In experiments on unstrained LaH2 (Fm-3m), the volume is 15.00 Å³/atom (diffraction). According to PET-MAD-S 1.6 (machine-learned potential), cubic lanthanum dihydride (+1% equibiaxial strain in (001)) has an atomic volume of 15.4 Å^3/atom.

At the SevenNet-0 (machine-learned potential) level, AlCuAgNb (P4mm, No. 99) (remark: doubtful: it relaxed to a cell whose proportions differ from the given one's by over 8%) shows an atomic volume of 14.9 Å^3/atom.

Measurements on unstrained Zn (P63/mmc) find a volume of 15.21 Å³/atom (diffraction). According to DFT (r2SCAN), hcp Zn (P63/mmc) (+1.5% biaxial strain in the (11-20) plane) has an atomic volume of 14.9 Å^3/atom.

Measurements on MgSiO3 (Pbca) find a volume of 10.39 Å³/atom (diffraction). At the PBEsol+D3(BJ) level, MgSiO3 (R-3c) shows an atomic volume of 10.2 Å^3/atom.

As measured, TiAl2 (Cmmm) has a volume of 16.09 Å³/atom (diffraction). According to DFT (r2SCAN), TiAl2 (Immm, No. 71) has an atomic volume of 16.1 Å^3/atom.

At the PET-OMat-S (machine-learned potential) level, Pt2RhIr (P3m1, No. 156) shows an atomic volume of 15.0 Å^3/atom.

At the DFT-PBEsol level, NbZr3N4 (P-6m2) shows an atomic volume of 11.4 Å^3/atom.

According to DFT (LDA), AlYScN3 (P3m1, No. 156) has an atomic volume of 10.9 Å^3/atom.

Measurements on unstrained TiPd3 (Pm-3m) find a volume of 13.94 Å³/atom (diffraction). At the DFT (r2SCAN) level, L12 TiPd3 (Pm-3m) (+1.6% uniaxial strain along [001]) shows an atomic volume of 14.8 Å^3/atom.

At the PET-OMAD-S (machine-learned potential) level, ordered Cs0.25Rb0.75F (Pm-3m, No. 221) shows an atomic volume of 23.3 Å^3/atom.

According to rigid-ion Morse (force field), SiGeO4 (I41md) has an atomic volume of 8.9 Å^3/atom.

As measured, unstrained InP (F-43m) has a volume of 25.27 Å³/atom (diffraction). At the GFN1-xTB (tight binding) level, zinc-blende InP (F-43m) (+1% uniaxial strain along [111]) shows an atomic volume of 26.8 Å^3/atom.

According to PBE+D4, GaBAs2 (R3m) (-2.25% biaxial strain in the (0001) plane) has an atomic volume of 17.5 Å^3/atom.

As measured, C (P63/mmc) has a volume of 8.82 Å³/atom (diffraction). At the rev-vdW-DF2 level, graphite (C) (P63/mmc) shows an atomic volume of 8.7 Å^3/atom.

Experiment gives TiO2 (I41/amd) a volume of 11.36 Å³/atom (diffraction). At the DFT-PBEsol level, anatase (titanium dioxide) shows an atomic volume of 11.3 Å^3/atom.

Experiment gives GaP (F-43m) a volume of 20.24 Å³/atom (diffraction). According to r²SCAN+D3(BJ), zinc-blende GaP (F-43m) has an atomic volume of 20.3 Å^3/atom.

According to PET-OMat-S (machine-learned potential), AlGa2N3 (Imm2, No. 44) has an atomic volume of 11.4 Å^3/atom.

When LiI (Fm-3m) is measured, the volume is 27.00 Å³/atom (diffraction). According to rSCAN, rocksalt lithium iodide has an atomic volume of 27.4 Å^3/atom.

As measured, unstrained Sn (Fd-3m) has a volume of 34.19 Å³/atom (diffraction). According to DFT-PBE, α-Sn (Fd-3m) (-1.5% biaxial strain in the (001) plane) has an atomic volume of 36.3 Å^3/atom.

In experiments on TiN (Fm-3m) at ambient pressure, the volume is 9.49 Å³/atom (diffraction). According to SevenNet-0 (machine-learned potential), rock-salt TiN (Fm-3m) (at 4.5 GPa) has an atomic volume of 9.5 Å^3/atom.

Measurements on SrF2 (Fm-3m) at ambient pressure find a volume of 16.26 Å³/atom (diffraction). According to SCAN, cubic strontium fluoride (Fm-3m, No. 225) (pressurized to 5 GPa) has an atomic volume of 15.2 Å^3/atom.

According to DFT (LDA), AlB2N2P (P3m1, No. 156) has an atomic volume of 9.3 Å^3/atom.

When WC (P-6m2) is measured, the volume is 10.32 Å³/atom (diffraction). According to PET-OMAD-S (machine-learned potential), hexagonal tungsten carbide (P-6m2, No. 187) has an atomic volume of 10.3 Å^3/atom.

Experimentally, ZrH2 (I4/mmm) at ambient pressure has a volume of 9.09 Å³/atom (diffraction). At the DFT (r2SCAN) level, epsilon-ZrH2 (I4/mmm) (at 10 GPa) shows an atomic volume of 8.6 Å^3/atom.

According to revTPSS, CSi3 (P3m1, No. 156) has an atomic volume of 14.5 Å^3/atom.

According to DFT-PBEsol, Ta2CSi (Pmm2, No. 25) has an atomic volume of 14.2 Å^3/atom.

At the DFT-PBEsol level, Al2BP3 (P3m1) shows an atomic volume of 17.5 Å^3/atom.

According to DFT (r2SCAN), NiCuAl2 (P4/mmm) has an atomic volume of 12.3 Å^3/atom.

Measurements on LaP (Fm-3m) find a volume of 27.18 Å³/atom (diffraction). According to rSCAN, rocksalt lanthanum phosphide has an atomic volume of 27.9 Å^3/atom.

When SnPd2Sc (Fm-3m) is measured, the volume is 17.19 Å³/atom (diffraction). At the PET-OMAD-S (machine-learned potential) level, Heusler SnPd2Sc shows an atomic volume of 17.1 Å^3/atom.

In experiments on SrS (Fm-3m), the volume is 27.26 Å³/atom (diffraction). At the vdW-DF-cx level, B1 strontium sulfide shows an atomic volume of 27.2 Å^3/atom.

In the lab, SnO2 (P42/mnm) at ambient pressure shows a volume of 11.91 Å³/atom (diffraction). According to DFT-PBE, rutile tin dioxide (pressurized to 4 GPa) has an atomic volume of 12.3 Å^3/atom.